{"compound": "LaAuGa6", "space_group": "P4/mmm", "method": "r²SCAN-L", "mean atomic volume [Å³/atom]": 19.9}
{"compound": "InTe", "space_group": "R-3m", "system": "-1.6% biaxial strain in the (0001) plane", "lab value": "unstrained InTe (Fm-3m): volume 29.22 Å³/atom (diffraction)", "method": "PET-OMAD-S+D3(BJ) (machine-learned potential)", "mean atomic volume [Å³/atom]": 32.1}
{"compound": "BaSnF4", "space_group": "Amm2", "method": "HSE06", "mean atomic volume [Å³/atom]": 19.4}
{"compound": "TiMnCoSn", "space_group": "F-43m", "method": "r²SCAN", "mean atomic volume [Å³/atom]": 13.7}
{"compound": "GeSi5C6", "space_group": "C222", "method": "PET-OMAD-S (machine-learned potential)", "mean atomic volume [Å³/atom]": 10.6}
{"compound": "K3AgC4N4", "space_group": "R3c", "method": "r²SCAN+D3(BJ)-ATM", "mean atomic volume [Å³/atom]": 19.9}
{"compound": "Cd2SSe", "space_group": "I4_1/amd", "system": "+0.75% biaxial strain in the (001) plane", "method": "HSE06", "mean atomic volume [Å³/atom]": 21.8}
{"compound": "Ba3InO", "space_group": "Pm-3m", "method": "PBEsol", "mean atomic volume [Å³/atom]": 31.8}